Computed values

Task: estimate the r2SCAN+D3(BJ) result for a (11-20) slab of trigonal strontium copper selenide (SrCu2Se2) (#164) (6.2 Å slab).
Answer: ionization energy 3.68 eV

Q: What does r2SCAN give for a (010) slab of orthorhombic Cu2GeS3 (copper germanium sulfide) (#44) (22.1 Å slab)?
A: The ionization energy is 4.80 eV.

Task: estimate the PBEsol result for a two-dimensional structure of Ga1 In5 Se5 Te1 (remark: doubtful).
Answer: ionization energy 5.61 eV

Q: What does r2SCAN give for the (100) surface of CuIrS2 (C2/m) (11.7 Å film)?
A: The ionization energy is 4.25 eV.

Task: estimate the r2SCAN+D3(BJ) result for a (100) slab of orthorhombic mercury zinc sulfide (Hg2ZnS3) (#36) (18.1 Å slab).
Answer: ionization energy 5.91 eV

Q: What does r2SCAN+rVV10 give for a two-dimensional structure of titanium tin selenide (TiSn4Se10)?
A: The ionization energy is 6.06 eV.

Q: What does HSE06 give for the Se_Cl defect in a sheet of indium aluminum chloride (InAlCl6) (1 of 24 replaced) (remark: doubtful)?
A: The ionization energy is 8.03 eV.

Task: estimate the HLE16 result for a (10-10) slab of trigonal strontium calcium oxide (Sr2CaO3) (#164) (6.1 Å slab).
Answer: ionization energy 4.04 eV

Task: estimate the HSE06 result for a (11-20) slab of rhombohedral indium scandium oxide (InScO3) (#160) (6.8 Å slab).
Answer: ionization energy 7.07 eV

Q: What does r2SCAN+rVV10 give for a two-dimensional structure of monoclinic hafnium tin platinum selenide (HfSn2PtSe8) (#8) (2-layer-thick film)?
A: The ionization energy is 5.96 eV.

Task: estimate the rSCAN result for a (100) slab of orthorhombic SrS3 (strontium trisulfide) (#41) (13.5 Å slab).
Answer: ionization energy 4.68 eV

Q: What does HISS give for a (100) slab of tetragonal silver zinc aluminum selenide (AgZn2AlSe4) (#121) (11.5 Å slab)?
A: The ionization energy is 6.71 eV.

Task: estimate the r2SCAN result for the cubic Li-Zr-Rh-Pb compound LiZrRhPb (110) surface (#216) (9.2 Å slab).
Answer: ionization energy 3.05 eV

Task: estimate the HISS result for a (11-20) slab of rhombohedral KHS (potassium hydrosulfide) (#160) (4.9 Å slab).
Answer: ionization energy 6.08 eV

Q: What does r2SCAN give for the (001) surface of ScSbO4 (P21/c) (13.2 Å film)?
A: The ionization energy is 7.11 eV.

Task: estimate the r2SCAN result for a (11-20) slab of rhombohedral titanium iron antimonide (Ti2Fe3Sb2) (#160) (6.3 Å slab).
Answer: ionization energy 4.21 eV

Task: estimate the SCAN result for the (0001) surface of hexagonal YH3O3 (P63/m) (7.0 Å film).
Answer: ionization energy 5.77 eV

Task: estimate the HSE06 result for the trigonal As1 Hg2 K2 Sb1 (11-20) surface (#156) (4.7 Å slab).
Answer: ionization energy 3.69 eV

Task: estimate the HSE06 result for a (100) slab of tetragonal barium indium telluride (BaIn2Te4) (#97) (8.5 Å slab).
Answer: ionization energy 6.03 eV

Task: estimate the PBEsol result for a (11-20) slab of trigonal cesium indium bismuth hydride (CsInBiH) (#156) (9.5 Å slab).
Answer: ionization energy 3.83 eV

Task: estimate the PBEsol result for the (110) surface of CsNaMgO2 (C2/c) (10.0 Å film).
Answer: ionization energy 2.42 eV

Task: estimate the vdW-DF-C09 result for a sheet of Sn2InSbTe5 (Cmc21) (1 layer).
Answer: ionization energy 4.65 eV

Q: What does WC give for the rhombohedral Lu1 Po2 Tl1 (11-20) surface (#166) (4.4 Å slab)?
A: The ionization energy is 5.08 eV.

Q: What does r2SCAN+D3(BJ) give for a two-dimensional structure of trigonal Pt1 S1 Se1 (#164) (4-layer-thick film)?
A: The ionization energy is 5.76 eV.

Task: estimate the r2SCAN result for the (11-20) surface of SnGe3 (R3m) (4.2 Å film, hydrogen-capped).
Answer: ionization energy 5.04 eV

Q: What does PBEsol give for a two-dimensional structure of indium tin telluride (InSnTe)?
A: The ionization energy is 4.71 eV.

Task: estimate the N12-SX result for a (110) slab of orthorhombic NaO (sodium peroxide) (#64) (4.3 Å slab).
Answer: ionization energy 4.01 eV

Task: estimate the r2SCAN+D3(BJ)-ATM result for the orthorhombic Ga5 P2 Sb3 (010) surface (#44) (10.3 Å slab).
Answer: ionization energy 4.90 eV

Task: estimate the HSEsol result for a (100) slab of orthorhombic Cu2SnS3 (dicopper tin trisulfide) (#36) (11.4 Å slab).
Answer: ionization energy 5.62 eV
Experimentally, Cu2SnS3 (Cc) has an ionisation energy of 5.18 eV (powder, photoemission yield spectroscopy).

Q: What does PBEsol give for a (11-20) slab of trigonal magnesium cadmium zinc oxide (Mg2CdZnO4) (#156) (6.7 Å slab)?
A: The ionization energy is 5.70 eV.

Q: What does r2SCAN+rVV10 give for a sheet of HfSeTe (P-3m1) (3 layers)?
A: The ionization energy is 4.94 eV.

Q: What does rVV10 give for a two-dimensional structure of monoclinic B1 Ga1 N1 P1 (#12) (thickness 1 layer)?
A: The ionization energy is 5.50 eV.